Calculated properties

Compound, Space group, System, observed, Method, Remark, Result
triclinic MoTe4Br, #2, "ultrathin sheet, 1 monolayer", -, r²SCAN+rVV10, -, average distance from each atom to its closest neighbor 2.758 Å; thickness t measured between outermost atomic centres 4.584 Å; cell length a 6.833 Å; lattice parameter b 15.90 Å
CaSnO3, Pnma, "(001) surface, 11.2 Å film", -, PBE, -, surface formation energy 1.12 J/m^2
monoclinic HfSnGe3SiN8, #6, -, -, r²SCAN, doubtful: it includes the strain energy of another functional's geometry, ΔH_mix relative to Sn2Ge3SiN8 (Pm) and Hf2Ge3SiN8 (Pm) 2.564 meV atom⁻¹
Hg3Zn3Se3Te2S, P31m, -, -, PBE, -, G_H 17.73 GPa; Young's modulus (Voigt–Reuss–Hill average) 47.00 GPa; highest zone-center phonon frequency of the computed cell 257.2 cm-1; ΔH_mix relative to HgZnSeTe (P3m1) and HgZnSeS (P3m1) -5.992 meV atom⁻¹; ν_VRH 0.326; polycrystalline P-wave velocity 3.252 km/s
ZrNBr, R-3m, "sheet, 3 layers", -, PBE+D3(BJ), -, directionally averaged hole effective mass (harmonic mean) 3.394 m₀
PTaC2, P3m1, -, -, PBE+D3(BJ), -, volume 13.3 Å³ per atom
monoclinic Co2InSb(100) surface, #12, 12.1-Å-thick slab, -, PBEsol, -, density of states within about 0.2 eV of the Fermi energy 0.951 states/eV per atom
cubic MgO(110) surface, #216, 4.9-Å-thick slab, "MgO (Fm-3m): surface energy = 1.2 J/m² (single crystal, solid-vapour)", AM05, doubtful: it includes the strain energy of another functional's geometry, surface formation energy 1.45 J/m^2
4H-ZnS, -, "neutral missing sulfur atom (site 2 of 2), 32-atom simulation cell, +2.4% equibiaxial strain parallel to (0001)", "undoped ZnS (4H, P63mc): band gap = 3.85 eV", HSEsol, -, calculated largest eigenvalue gap in the neighborhood of the Fermi level 2.281 eV; calculated electronic gap between occupied and empty levels 2.281 eV
GeTiO3, R-3, -, -, MACE-MPA-0 (machine-learned potential), doubtful: it includes the strain energy of another functional's geometry, E_form -2.42 eV/atom
monoclinic ordered Mg0.25Cd0.25Zn0.5Se0.5S0.5, #8, -, -, PET-OMat-S (machine-learned potential), -, bulk modulus 55 GPa
CsCoCl3, P63/mmc, -, "ordered moment = 3.11 μB (single crystal, for Co, neutron diffraction)", PBE, -, largest atomic spin magnetic moment 2.480 μB
LaAuGe, P63mc, "(11-20) surface, 6.7 Å film", -, WC, -, density of states within about 0.2 eV of the Fermi energy 0.556 states/eV per atom
rhombohedral ordered Hf0.5Ti0.5H2, #166, "vanadium substituting for titanium, 1/4 substitution", -, PBEsol, -, density of states within about 0.4 eV of the Fermi energy 0.437 states/eV per atom
trigonal ordered CuIn0.5Al0.5O2, #164, -, -, revPBE+D3(BJ), -, calculated largest eigenvalue gap in the neighborhood of the Fermi level 0.671 eV; calculated electronic gap between occupied and empty levels 0.671 eV
ZrO2, P42/nmc, "neutral Zr vacancy, 24-atom cell", -, HSE03, doubtful, net spin magnetisation per cell 4 μB
monoclinic ordered InTe0.25Se0.5S0.25, #6, -, -, r²SCAN+D4, -, electron band mass 0.14 m₀
hexagonal CaGa2(10-10) surface, #194, 3.9-Å-thick slab, -, LDA, -, surface formation energy 1.30 J/m^2
hexagonal NiFe, #187, -, -, PBEsol, doubtful, density of states within about 0.2 eV of the Fermi energy 0.946 states/eV per atom
CrSiTe3, -, "neutral Cr-on-Si antisite in a sheet, 30-atom cell, from the pure elements", -, PBE, doubtful: it includes the strain energy of another functional's geometry, formation energy E_f 1.21 eV
monoclinic LiAsSe2, #12, -, "LiAsSe2 (Cc): volume = 21.74 Å³/atom (100 K, diffraction)", PET-MAD-S 1.6 (machine-learned potential), -, volume 22.4 Å³ per atom
goethite (HFeO2), #62, "neutral missing iron atom, 32-site supercell", -, PBEsol, -, net spin magnetisation per cell 3.903 μB; largest atomic spin magnetic moment 3.550 μB
C16 Zr2Ni, I4/mcm, "(101) surface, 8.0 Å film", -, LDA, -, density of states within about 0.2 eV of the Fermi energy 1.258 states/eV per atom
orthorhombic K2GeAs2, #72, "neutral missing arsenic atom, 30-site supercell", -, PBEsol, -, net spin magnetisation per cell 1 μB; largest atomic spin magnetic moment 0.071 μB
orthorhombic ordered Mg0.4Zn0.6O, #44, "nitrogen substituting for oxygen (site 3 of 3), x_N = 10%", -, r²SCAN, -, cell length a 3.257 Å; lattice parameter b 15.98 Å; c 4.591 Å; mean dopant–neighbour distance over the 4 closest atoms 2.008 Å; lattice volume change on a per-atom basis 0.978 %
trigonal SrAl2Si2(10-11) surface, #164, 6.5-Å-thick slab, -, PBE, -, EA 4.02 eV
Na3LiH8O4Cl4, C2/m, -, -, PBE, -, bulk modulus 21 GPa
orthorhombic ordered Hf0.5Zr0.5C, #59, "neutral missing zirconium atom, 32-atom supercell, elemental reference states", -, PBEsol, -, formation energy E_f 9.39 eV
tetragonal VIr3(100) surface, #139, 9.5-Å-thick slab, -, r²SCAN, -, density of states within about 0.2 eV of the Fermi energy 0.972 states/eV per atom
InSbSe3, -, "neutral antimony antisite on the selenium site (next to 3 In and 3 Sb) in a sheet, 35-atom supercell, elemental reference states", -, r²SCAN, -, formation energy E_f 1.61 eV
Li2ClF, P4/mmm, "(110) surface, 4.8 Å film", -, PBEsol+D3(BJ), "doubtful: the cells may differ in a second way, such as a distortion that only some of them made, so their differences needn't come from the stated change", calculated energy band gap 7.13 eV
beta-Si3N4, -, "oxygen substituting for nitrogen (site 1 of 2), 1/16 substitution", -, PBE+D3(BJ), -, substitution energy 1.23 eV